First-principles data

Formula  Symmetry  System  Theory  Remark  Result  experiment
Ga2ZnAuLa  I-4m2  -  r2SCAN+D3(BJ)-ATM  -  density of states within about 0.2 eV of the Fermi energy 0.343 states/eV per atom  -
Os3Ta  Pm-3m  -  DFT (LDA)  -  density of states within about 0.2 eV of the Fermi energy 0.969 states/eV per atom; mean Fermi velocity ⟨v_F⟩ 5.079 10⁵ m/s  -
CoNi2Cu  P4/mmm  -  DFT-PBEsol  -  density of states within about 0.2 eV of the Fermi energy 0.783 states/eV per atom; mean Fermi velocity ⟨v_F⟩ 3.560 10⁵ m/s; degree of spin polarisation around E_F -57.51 %; shear modulus (VRH average) 101.2 GPa; E_VRH 262.3 GPa; elastic stiffness c11 382.5 GPa  -
Al7AuLa2  P-4m2  -  DFT-PBEsol  -  density of states within about 0.2 eV of the Fermi energy 0.285 states/eV per atom  -
RuPt2Al4  R-3m  -1% uniaxial strain along [0001]  r2SCAN+SOC  -  density of states within about 0.2 eV of the Fermi energy 0.264 states/eV per atom  -
AgNbHf  P4/nmm  -  mBEEF  -  density of states within about 0.2 eV of the Fermi energy 0.784 states/eV per atom  -
Rh2WMg  P4/mmm  -  DFT-r2SCAN  -  density of states within about 0.2 eV of the Fermi energy 0.587 states/eV per atom; mean Fermi velocity ⟨v_F⟩ 5.519 10⁵ m/s  -
RhAlMo2  Cmmm  -  DFT-PBEsol  doubtful  density of states within about 0.2 eV of the Fermi energy 0.678 states/eV per atom; mean Fermi velocity ⟨v_F⟩ 4.513 10⁵ m/s  -
tetragonal iron disilicide  -  +2% uniaxial strain along [001]  DFT-PBEsol  -  density of states within about 0.2 eV of the Fermi energy 0.405 states/eV per atom; mean Fermi velocity ⟨v_F⟩ 2.584 10⁵ m/s; energy relative to the unstrained structure 6.216 meV per atom; σ (uniaxial, tension positive) 8.137 GPa  -
ScPt2Zn  I4/mmm  -  DFT-HSE06  -  density of states within about 0.2 eV of the Fermi energy 0.237 states/eV per atom; mean Fermi velocity ⟨v_F⟩ 9.089 10⁵ m/s; shear modulus (VRH average) 73.22 GPa; E_VRH 191.9 GPa; elastic stiffness c11 225.2 GPa; elastic stiffness c12 145.2 GPa  -
TaNi6Ga  P4/mmm  -  LAK  -  density of states within about 0.2 eV of the Fermi energy 0.262 states/eV per atom  -
rock-salt hafnium nitride  Fm-3m  -1% biaxial strain in the (111) plane  r2SCAN+D3(BJ)-ATM+SOC  -  density of states within about 0.2 eV of the Fermi energy 0.284 states/eV per atom; mean Fermi velocity ⟨v_F⟩ 11.22 10⁵ m/s; direction-averaged ω_p 9.256 eV; in-plane Drude plasma frequency 9.253 eV; c-axis Drude plasma frequency 9.261 eV; ρ × λ (directional average) 6.833 10⁻¹⁶ Ω m²  HfN (Fm-3m): plasma energy 8.09 eV (film, 295 K, Drude-Lorentz fit to published optical spectra)
AlMg3  Pm-3m  -  DFT-r2SCAN  -  density of states within about 0.2 eV of the Fermi energy 0.379 states/eV per atom; direction-averaged ω_p 7.860 eV; ρ × λ (directional average) 9.285 10⁻¹⁶ Ω m²  -
InGaAsBi  P-4m2  -  mTASK  -  density of states within about 0.2 eV of the Fermi energy 0.019 states/eV per atom  -
Sn2GaTi6  P-62m  -  DFT-r2SCAN  -  density of states within about 0.2 eV of the Fermi energy 0.773 states/eV per atom  -
ZrAuAl  P63/mmc  -  LAK  -  density of states within about 0.2 eV of the Fermi energy 0.629 states/eV per atom  -
Zr3Pt2  P-3m1  -  DFT-HSE06  -  density of states within about 0.2 eV of the Fermi energy 0.767 states/eV per atom  -
Zr3S4Te2  P-3m1  at 3 GPa  vdW-DF-cx  -  density of states within about 0.2 eV of the Fermi energy 0.257 states/eV per atom  -
SnNi4Ag  F-43m  -  DFT-HSE06  -  density of states within about 0.2 eV of the Fermi energy 0.647 states/eV per atom; elastic stiffness c11 175.5 GPa; elastic stiffness c12 144.1 GPa; elastic stiffness c44 -0.06 GPa  -
Al5Co4Nb  P4/mmm  -  DFT-r2SCAN  -  density of states within about 0.2 eV of the Fermi energy 0.471 states/eV per atom  -
LaYPd4Al2  P-6m2  -  rSCAN  -  density of states within about 0.2 eV of the Fermi energy 0.509 states/eV per atom  -
Au2SrP  I-4m2  -  r2SCAN+rVV10  -  density of states within about 0.2 eV of the Fermi energy 0.461 states/eV per atom; mean Fermi velocity ⟨v_F⟩ 4.151 10⁵ m/s  -
Co2TaSb2  P-3m1  -  DFT-HSE06  -  density of states within about 0.2 eV of the Fermi energy 0.473 states/eV per atom; elastic stiffness c11 207.3 GPa; elastic stiffness c12 57.36 GPa; elastic stiffness c13 5.53 GPa; elastic stiffness c33 23.48 GPa; elastic stiffness c44 -6.81 GPa  -
CuNi2Ru  P-6m2  -  r2SCAN+rVV10  -  density of states within about 0.2 eV of the Fermi energy 0.961 states/eV per atom; mean Fermi velocity ⟨v_F⟩ 3.527 10⁵ m/s  -
Y3GaSe2  Immm  +2% biaxial strain in the (001) plane, other dimensions held  HSE03  -  density of states within about 0.2 eV of the Fermi energy 0.182 states/eV per atom; energy relative to the unstrained structure 9.734 meV per atom; average in-plane stress (σ_xx + σ_yy)/2 (tensile > 0) 3.050 GPa  -
BiSnCu  P6_3mc  -  MS2  -  density of states within about 0.2 eV of the Fermi energy 0.401 states/eV per atom  -
InAl3P3Bi  P3m1  at 1.5 GPa  N12  -  density of states within about 0.2 eV of the Fermi energy 0.123 states/eV per atom  -
Ti3C2N  I4/mmm  -  DFT-PBEsol  -  density of states within about 0.2 eV of the Fermi energy 0.263 states/eV per atom; shear modulus (VRH average) 207.6 GPa; E_VRH 499.6 GPa; elastic stiffness c11 544.8 GPa; elastic stiffness c12 166.4 GPa; elastic stiffness c13 128.0 GPa  -
IrW  P4/mmm  -  PBEsol+SOC  -  density of states within about 0.2 eV of the Fermi energy 0.478 states/eV per atom  -
V2Ti4CN  P-3m1  -  DFT-PBEsol  -  density of states within about 0.2 eV of the Fermi energy 1.135 states/eV per atom  -
HfMo2O  Cmmm  -  DFT-PBEsol  -  density of states within about 0.2 eV of the Fermi energy 0.661 states/eV per atom; mean Fermi velocity ⟨v_F⟩ 4.070 10⁵ m/s; direction-averaged ω_p 5.177 eV; ρ × λ (directional average) 9.366 10⁻¹⁶ Ω m²  -
SnNb4Ge5  R3m  -  DFT-r2SCAN  -  density of states within about 0.2 eV of the Fermi energy 0.778 states/eV per atom  -